When ordered Hf0.5Zr0.25Ti0.25O2 [C222] is calculated with r²SCAN+D3(BJ), the calculated E_g is 3.44 eV.
When Sr2RhO4 [I4/mmm] is calculated with LAK, the calculated E_g is 0.00 eV.
We ran PBE on Mg6SeTe5 [P3m1] (+1.8% shear, axes [1-100] and [0001]) and found that its calculated E_g is 2.00 eV.
We ran PBE+rVV10L on WTiSe2Te2 [P-6m2] (ε_biax = +0.5% in the (0001) plane) and found that its calculated E_g is 0.00 eV.
When HfO2 (phase not stated) is measured, the band gap is 5.5 eV. We ran GW (G0W0@PBE) on tetragonal HfO2 and found that its calculated E_g is 6.35 eV.
We ran HSE06+D3(BJ) on ordered AlP0.5Sb0.5 [R3m] and found that its calculated E_g is 1.02 eV.
We ran SCAN on ordered Ge0.25Si0.75 [P-3m1] and found that its calculated E_g is 0.60 eV.
When Rb4HgP2 [R-3m] (on the lattice of K4HgP2) is calculated with PBE0@PBE, the calculated E_g is 2.34 eV.
When a sheet of Sn2GeS6 (on the lattice of Sn2GeSe6) is calculated with HSE06, the calculated E_g is 2.23 eV.
As measured, BN (F-43m) has a band gap of 6.4 eV (cubic). We ran PBE0 on BN [F-43m] and found that its calculated E_g is 6.64 eV.
When TaNbCN [R3m] (+6.75% shear, axes [1-100] and [0001]) is calculated with r2SCAN, the calculated E_g is 0.00 eV.
We ran WC on HfTi3O8 [P2/m] and found that its calculated E_g is 2.00 eV.
We ran PBE on Y4P2Se3 [P-6m2] and found that its calculated E_g is 0.00 eV.
We ran PBEsol on HfMoS2Te2 [P3m1] (+0.8% biaxial strain in the (0001) plane) and found that its calculated E_g is 0.00 eV.
When InGa2PAs2 [Imm2] is calculated with HSE06@PBE, the calculated E_g is 1.23 eV.
When ordered YTa0.5Nb0.5O4 [P2] is calculated with LAK, the calculated E_g is 4.14 eV.
We ran HSE06@PBE on CSi5N8 [I-4] (-1.5% strain applied along the [001] axis) and found that its calculated E_g is 3.70 eV.
When H3TeCCl3 [P2_1/c] (uniaxial strain ∥ [010]: +2%, transverse dimensions constant) is calculated with PBEsol+D3, the calculated E_g is 2.85 eV.
We ran PBEsol on AlScTa2O8 [P2] and found that its calculated E_g is 3.52 eV.
In the lab, PbSnO3 (Fd-3m) shows a band gap of 2.8 eV (powder, UV-vis diffuse reflectance). We ran B3PW91 on cubic perovskite PbSnO3 and found that its calculated E_g is 2.94 eV.
In the lab, unstrained Ge0.8Si0.2 (diamond, random alloy, Fd-3m) shows a band gap of 0.85 eV (300 K). When ordered Ge0.8Si0.2 [C2/m] (ε_biax = -1.6% in the (100) plane) is calculated with revPBE, the calculated E_g is 0.30 eV.
Experimentally, InTe (tetragonal TlSe-type, I4/mcm) has a band gap of 0.4 eV (77 K, scanning tunnelling spectroscopy). We ran HSE03 on InTe [P6_3/mmc] and found that its calculated E_g is 0.00 eV.
We ran r2SCAN on ordered SnGe0.5Si1.5N4 [Pm] (-1.2% strain applied along the [001] axis) and found that its calculated E_g is 2.24 eV.
Experiment gives ZrS2 (phase not stated) a band gap of 1.68 eV (single crystal, 298 K, indirect, E perpendicular to c, optical transmission). We ran HSE06@PBE on ZrS2 [P4_2/nmc] and found that its calculated E_g is 1.94 eV.
When Cs4MgAs2Cl12 [R-3m] ((10-10)-plane biaxial strain: +1%, cell clamped out of plane) is calculated with HSE06@PBE, the calculated E_g is 4.18 eV.
Experimentally, unstrained Si3N4 (P31c) has an optical gap of 5.6 eV (powder, diffuse reflectance edge). We ran r2SCAN on alpha-Si3N4 (ε_biax = +1% in the (0001) plane) and found that its calculated E_g is 5.07 eV.
When Pt2PdGe2 [Amm2] (at 2.5 GPa) is calculated with PBE, the calculated E_g is 0.00 eV.
We ran HSE06@PBE on α-LiAlO2 [R-3m] (+1% biaxial strain in the (11-20) plane) and found that its calculated E_g is 8.53 eV.
When Mo3ReS8 [P-6m2] (P = 1.5 GPa) is calculated with GFN1-xTB (tight binding) (remark: doubtful: it relaxed to a cell whose proportions differ from the given one's by over 8%), the calculated E_g is 0.00 eV.
When LaCo2Si [R-3m] (keeping the LaPt2Si lattice) is calculated with optB86b-vdW, the calculated E_g is 0.00 eV.
When WSTe [R3m] is calculated with rVV10, the calculated E_g is 0.59 eV.
Experiment gives Zn3In2S6 (P3m1) a band gap of 2.8 eV (optical absorption). When Zn3In2S6 [P3m1] is calculated with PBE0, the calculated E_g is 1.53 eV.